DFT results

Compound  Symmetry  Case  Functional  Remark  Result  observed
Ag<sub>2</sub>Au<sub>3</sub>Pd<sub>4</sub>Sn<sub>3</sub>  #164  under biaxial strain of +2.4% in the (11-20) plane  PET-OMat-S (machine-learned potential)  -  mean atomic volume 18.5 Å³/atom  -
Hf<sub>2</sub>Rh  #140  under biaxial strain of +2% in the (100) plane  PET-OMAD-S (machine-learned potential)  -  E(ε) − E(0) 5.204 meV atom⁻¹; avg. in-plane stress (+ = tension) 2.387 GPa  -
AlNbO<sub>6</sub>Pb<sub>2</sub>  #25  same cell size and shape as Pb<sub>2</sub>ScNbO<sub>6</sub>  DFT (r2SCAN)  -  calculated band-gap energy 2.51 eV  -
NbVN2  P-6m2  -  MS2  -  mean density of states in a window of roughly ±0.2 eV centred on E<sub>F</sub> 0.119 states/eV per atom  -
hexagonal FeLuO<sub>3</sub>  #185  uniaxial strain ε = -1.6% along [0001]  DFT-PBE  -  average transverse strain 0.576 %  -
MgMn3S4  P-4m2  -  hybrid DFT (HSE06)  -  calculated band-gap energy 3.27 eV  -
AsGa<sub>3</sub>NP  #156  under biaxial strain of -2.4% in the (11-20) plane  DFT-PBE  -  calculated band-gap energy 0.00 eV  -
C<sub>2</sub>Si  #156  -  DFT-PBEsol  -  Debye temperature derived from elastic moduli 1263 K  -
AgAsO<sub>2</sub>  #99  -  PBE+D3(BJ)  doubtful  mean density of states in a window of roughly ±0.2 eV centred on E<sub>F</sub> 0.110 states/eV per atom  -
Co<sub>6</sub>Ge<sub>6</sub>Mg  #191  -  DFT-PBE  -  mean atomic volume 13.2 Å³/atom  volume 13.27 Å³/atom (diffraction)
LiInS2  P3m1  -  DFT-PBEsol  -  lowest optical-branch frequency at the BZ center (negative for an imaginary mode) 54.87 cm⁻¹  -
Pb2HfTiO6  Amm2  -  r²SCAN+rVV10  doubtful  CBM effective mass 1.22 m0  -
AlSc3O6  R3  -  DFT-PBE  -  CBM effective mass 2.42 m0  -
O<sub>3</sub>ScY  #155  -  TPSS  -  calculated band-gap energy 4.61 eV  O3ScY (phase not stated): band gap 5.8 eV (film, co-sputtered on Ge)
In<sub>3</sub>N<sub>7</sub>Sc<sub>4</sub>  #166  R-3m ordered phase, 43% dissimilar pairs  PW91  -  calculated band-gap energy 1.27 eV  -
Cs<sub>2</sub>NbO<sub>6</sub>Ta  #225  -  MACE-MPA-0 (machine-learned potential)  -  aggregate compressional wave velocity V<sub>P</sub> 6.493 km s⁻¹; transverse sound velocity v<sub>t</sub> of the polycrystalline aggregate 3.816 km s⁻¹; Debye temperature derived from elastic moduli 517.1 K  -